In the lab, ZnSiP2 (I-42d) shows a refractive index of 3.06 (at 900 nm, in the basal plane, 300 K) and a size of the birefringence of 0.007 (at 2066 nm, 300 K).
Q: What does r2SCAN with independent particles and G0W0's gap, at long wavelengths give for chalcopyrite-type ZnSiP$_{2}$ (on the r2SCAN structure)?
A: The refractive index (RI) is 2.97 and the birefringence δ is 0.00999.

Experimentally, MnS (rock salt, Fm-3m) has a highest zone-centre phonon of 185 cm⁻¹ (infrared reflectance).
Q: What does r2SCANh give for zincblende MnS (remark: without LO-TO splitting)?
A: The highest phonon wavenumber at q = 0 (without LO–TO splitting) is 283 cm⁻¹.